Formula; Symmetry; Case; experiment; Theory; Computed min. direct gap [eV]
CO4Si; C2; -; -; DFT (r2SCAN); 7.050
SSeSn; P6_3mc; under biaxial strain of +0.75% in the (0001) plane; -; PBE+D3(BJ); 0.912
Hf4SSe6Te; Pm; under biaxial strain of +2.4% in the (001) plane; -; PBE0; 1.363
Cd2SSe; P3m1; +2% uniaxial strain parallel to [0001]; -; WC; 0.447
Hf2S3Se3Zr; P3m1; under biaxial strain of +1.5% in the (0001) plane; -; GW (G0W0 from PBE); 1.979
Ce2HfO6; P-3m1; -; -; PBEsol0; 4.092
Ga2SeTe; P-6m2; +2% uniaxial strain parallel to [11-20]; GaTe0.5Se0.5 (alloy, monoclinic, C2/m): band gap 1.8 eV (nanostructure, photoluminescence); hybrid DFT (HSE06); 0.717
AgGaO4Zn2; P2/m; at p = 4 GPa; -; PBE+D3; 0.809